{"formula": "Nd10OSe14", "sg": "#142", "xc": "revPBE", "a-axis lattice constant [Å]": 15.873, "cell parameter along the c axis [Å]": 21.004, "measured": "a = 15.598, c = 20.629 Å (293 K, diffraction)"}